Computed values

hybrid DFT (HSE06) gives intermetallic Rh7Cd (Fm-3m) a lowest optical-branch frequency at the BZ center (negative for an imaginary mode) of 92.77 1/cm.
MACE-MPA-0 (machine-learned potential) predicts that KTaO3 (Pm-3m) (-0.5% biaxial strain in the (110) plane) has a strain-induced change in total energy of 0.729 meV per atom and an average in-plane normal stress (+ tensile, − compressive) of -1.796 GPa.
hybrid DFT (HSE06) gives W2Mo3Ni (Cm) a density of electronic states g(E) within roughly 0.2 eV on either side of the Fermi level of 0.540 states/eV per atom.
TM predicts that the cobalt nickel selenide CoNi2Se4 (C2/m) ((010) biaxial strain, ε = +0.5%) has a density of electronic states g(E) within roughly 0.2 eV on either side of the Fermi level of 0.610 states/eV per atom.
rVV10 predicts that C28H18N2O2 (P21/c) (P = 1.5 GPa) (remark: without LO-TO splitting) has a top zone-centre optical mode of 3408 1/cm. Measurements on C28H18N2O2 (P21/c) at ambient pressure find a highest zone-centre phonon of 3376 cm⁻¹ (powder, infrared absorption in KBr).
MACE-MPA-0 (machine-learned potential) gives intermetallic CoNiAgCu (Pmm2) a volume of 13.1 Å³/atom.
DFT (PBEsol) gives intermetallic Mn3FeCo4 (I4/mmm) (remark: doubtful) a volumetric mass density of 9.085 g/cm^3, an average nearest-neighbor distance of 2.441 Å, a lattice parameter a of 3.482 Å, a lattice constant c of 13.76 Å and an average distance from the Mn site to its 12 nearest neighbors of 2.454 Å.
DFT (PBEsol) gives BaCdSbF (P4/nmm) a volume of 25.0 Å³/atom. In the lab, BaCdSbF (P4/nmm) shows a volume of 25.53 Å³/atom (200 K, diffraction).
MACE-MPA-0 (machine-learned potential) gives YAgO3 (R-3c) an E_form of -1.74 eV atom⁻¹.
BLYP predicts that Ga4BPAs4 (Imm2) ((100) biaxial strain, ε = -1%) has a strain-induced change in total energy of 1.988 meV per atom and an average in-plane normal stress (+ tensile, − compressive) of -1.451 GPa.
DFT (r2SCAN) predicts that Au3TeO3F3 (R3) (at the lattice parameters of Ag3TeO3F3) has an average nearest-neighbor distance of 2.028 Å and a d_avg (Au site to first-shell neighbours) of 2.469 Å.
HSEsol predicts that intermetallic Mo2Co (I4/mcm) ([110] axis strained by -2.25%, remaining dimensions unchanged) has a calculated band-gap energy of 0.00 eV.